Computed values

tetragonal ZrO2, neutral O-site vacancy, 24-atom cell by GGA-PBEsol => computed widest gap near the Fermi level 2.843 eV, computed gap between filled and empty levels 0.983 eV [experimental value: undoped ZrO2 (tetragonal, P42/nmc): band gap 5.8 eV]
ordered AlP0.6As0.4 [R3m], Sn at the As position (site 1 of 2), 1 in 6 by r2SCAN+rVV10 (remark: doubtful: the moment doesn't fit the electron count, so bands are partly filled on this k-mesh) => net spin moment of the cell 0.555 μB, largest spin moment on one atom 0.186 μB
CuAl, (110) slab, about 10 Å thick, with Au for the outermost Al by GGA-PBEsol => density of states within about 0.2 eV of the Fermi level 0.320 states/eV per atom
Ta2Te2SeS [P3m1] by PET-OMat-S (machine-learned potential) (remark: doubtful: it includes the strain energy of another functional's geometry) => energy of mixing from Ta2Se3S and Ta2Te3S in the P3m1 structure 5.397 meV/atom
ordered Mg0.2Cd0.8Se(11-20) slab [R3m], 6.5 Å film by r2SCAN+D3(BJ) (remark: doubtful: it includes the strain energy of another functional's geometry) => surface energy 0.52 J/m²
W5S6Se4 [Cm], neutral Se interstitial, 30-atom cell by PBE+D3(BJ) => largest shift of a host atom 0.456 Å
NiPtMn2 [I4/mmm] by GGA-PBEsol (remark: not the ground state; doubtful: it includes the strain energy of another functional's geometry) => energy of formation -0.09 eV per atom
theta-Al2O3 [C2/m], (001) surface, 22.0 Å film by HSE06@PBE => computed smallest direct gap 4.583 eV [experimental value: bulk Al2O3 (R-3c): band gap 9.0 eV]
C54 TiGe2 [Fddd], Hf substituting for Ti, 25% Hf by GGA-PBEsol => density of states within about 0.4 eV of the Fermi level 0.365 states/eV per atom
CdZnAsPS6 [P1] by PET-OMat-S+D3(BJ) (machine-learned potential) => energy of formation -0.40 eV per atom
ordered Ge0.5SiSn0.5C [P3m1], neutral Ge-site vacancy (site 1 of 2), 48-atom cell by r²SCAN => density of states within about 0.4 eV of the Fermi level 0.089 states/eV per atom
orthorhombic CrB(001) slab, 8.7 Å film by rev-vdW-DF2 (remark: doubtful: it includes the strain energy of another functional's geometry) => surface energy 4.28 J/m²